DFT results

Crystal; Symmetry; Case; Functional; Theoretical Eg [eV]; experimental value
YBe2N2Cl; P-6m2; -; HSE06@PBE; 2.4; -
ZnInSiN3; Cc; biaxially strained by -1.2% in the (001) plane; HSE06@PBE; 2.9; -
tin(II) bromide (SnBr2); Pnma; biaxially strained by -1.2% in the (001) plane; HSE06@PBE; 3.0; unstrained SnBr2 (Pnma): band gap = 3.4 eV (powder, 300 K, diffuse reflectance)
Nb6CP5; P2/m; at 6 GPa; DFT-PBEsol; 0.0; -
W2MoS4Se2; -; sheet, -3% biaxial strain in its plane; DFT-r2SCAN; 1.8; -
Mo2WNbS8; Pmm2; biaxially strained by -3% in the (010) plane; r2SCAN+D3(BJ); 0.0; -
Zr2CSn MAX phase; -; biaxially strained by -1.5% in the (0001) plane; DFT-PBEsol; 0.0; -
barium zirconium selenide (BaZrSe3); Pnma; -; DFT-r2SCAN; 0.7; -
ScGe2SbTe5; P3m1; biaxially strained by +0.5% in the (0001) plane; PBEsol0; 1.2; -
W2VSiGe5; Cm; -; r2SCAN+SOC; 0.0; -
Al2GaAsSb2; Pm; -; HSE06@PBE; 1.0; -
Ge3Si3N8; Cc; -; HSE06@PBE; 4.6; -